DFT results

According to r²SCAN+SOC, tungsten boride (W2B) (space group I4/mcm, no. 140) has a mean atomic volume of 12.3 A^3/atom. In experiments on W2B (I4/mcm), the volume is 12.26 Å³/atom (diffraction).
At the r²SCAN level, La4Pb2O (space group I4/mmm) (-1.2% uniaxial strain along [100]) shows a mean atomic volume of 30.3 A^3/atom.
According to optPBE-vdW, copper manganese niobium oxide (CuMn2NbO6) (space group R3, no. 146) has a mean atomic volume of 11.0 A^3/atom.
At the HSE06 level, the Mn-Fe-Zn compound MnFeZn4 (space group Immm, no. 71) shows a mean atomic volume of 14.6 A^3/atom.
At the HSE06 level, the Al-Pd compound AlPd3 (space group Pm-3m, no. 221) shows a mean atomic volume of 14.5 A^3/atom.
According to r²SCAN, PtAg (space group R-3m) (-0.5% biaxial strain in the (0001) plane) has a mean atomic volume of 16.0 A^3/atom.
At the PET-OMat-S (machine-learned potential) level, nickel antimonide (Ni3Sb) (space group Pm-3m, no. 221) shows a mean atomic volume of 12.9 A^3/atom. Measurements on Ni3Sb (Pmmn) find a volume of 13.02 Å³/atom (diffraction).
According to rev-vdW-DF2, Nb3MoSe2Te6 (space group P3m1, no. 156) (-0.5% [1-100] uniaxial strain) has a mean atomic volume of 24.9 A^3/atom.
At the MACE-MPA-0 (machine-learned potential) level, HfVO4 (space group I41md) (+0.5% uniaxial strain along [100]) shows a mean atomic volume of 11.6 A^3/atom.
According to PBEsol, Cs2YbBrCl3 (space group C2/m, no. 12) has a mean atomic volume of 35.6 A^3/atom.
According to r²SCAN, Th2NAsO (space group Cm, no. 8) has a mean atomic volume of 20.0 A^3/atom.
At the PET-OMAD-S (machine-learned potential) level, Zr4Cu (space group C2/m) shows a mean atomic volume of 20.1 A^3/atom.
According to PET-MAD-S 1.6+D3(BJ) (machine-learned potential), C18H4F4N4S4 (space group P-1) (at 2 GPa) has a mean atomic volume of 10.8 A^3/atom. In the lab, C18H4F4N4S4 (P-1) at ambient pressure shows a volume of 12.15 Å³/atom (93 K, diffraction).
At the TM level, In4AlAsSb4 (space group R3m, no. 160) (-1% equibiaxial strain in (0001)) shows a mean atomic volume of 31.6 A^3/atom.
According to rigid-ion Morse (force field), BaCaTi2O6 (space group Pmm2) (+2.4% biaxial strain in the (100) plane) (remark: doubtful) has a mean atomic volume of 12.4 A^3/atom.
At the HSE06 level, NaSbTe2 (space group Fdd2, no. 43) shows a mean atomic volume of 32.3 A^3/atom.
According to r²SCAN, NiAs-type MgTe (+1% [11-20] uniaxial strain) has a mean atomic volume of 26.4 A^3/atom. In experiments on unstrained MgTe (P63mc), the volume is 32.42 Å³/atom (diffraction).
At the HSE06+D3(BJ) level, C28H26N4S4 (space group P-1) (at 3 GPa) (remark: doubtful: the cell isn't fully relaxed) shows a mean atomic volume of 8.7 A^3/atom. Experiment gives C28H26N4S4 (P-1) at ambient pressure a volume of 10.55 Å³/atom (133 K, diffraction).
At the HSE06 level, the Ru-Co compound Ru7Co (space group Fm-3m, no. 225) (-1.6% equibiaxial strain in (001)) shows a mean atomic volume of 12.7 A^3/atom.
At the PET-OMAD-S (machine-learned potential) level, Sn2Ge5Te7 (space group R-3m) shows a mean atomic volume of 27.1 A^3/atom.
At the r²SCAN level, InAl3Se2Te4 (space group Imm2) shows a mean atomic volume of 25.7 A^3/atom.
According to PBEsol, H4Pb2CuO4Cl2 (space group P4mm, no. 99) has a mean atomic volume of 14.3 A^3/atom. Experiment gives H4Pb2CuO4Cl2 (P4mm) a volume of 14.63 Å³/atom (diffraction).
According to LDA, the U-Ni-In compound U2Ni2In (space group P4/mbm, no. 127) (+2.4% equibiaxial strain in (001)) has a mean atomic volume of 17.8 A^3/atom.
According to PBEsol, the Mn-Ni compound Mn3Ni5 (space group Cmmm, no. 65) (-1% [010] uniaxial strain) has a mean atomic volume of 11.3 A^3/atom.
At the PBEsol level, lithium niobium oxide (LiNb3O8) (space group P21/c, no. 14) shows a mean atomic volume of 11.4 A^3/atom. Measurements on it find a volume of 11.39 Å³/atom (diffraction).
According to r²SCAN, Al3Ga3N3P2As (space group P1) has a mean atomic volume of 15.3 A^3/atom.
According to PBEsol, scandium copper indium oxide (Sc2CuInO5) (space group P3m1, no. 156) (at 6 GPa) has a mean atomic volume of 11.3 A^3/atom.
According to HSE06, Li3CuI4 (space group Amm2) has a mean atomic volume of 31.5 A^3/atom.
At the PBEsol level, Cd2ZnS2Se (space group Imm2) shows a mean atomic volume of 23.9 A^3/atom.
At the LDA level, CsZnCoH6 (space group P312) shows a mean atomic volume of 11.3 A^3/atom.
According to PET-OMat-S (machine-learned potential), the Ti-Ru-Al compound Ti4RuAl5 (space group P4/mmm, no. 123) has a mean atomic volume of 15.9 A^3/atom.
According to r²SCAN, strontium aluminum arsenide (SrAl2As2) (space group R-3m, no. 166) has a mean atomic volume of 24.8 A^3/atom.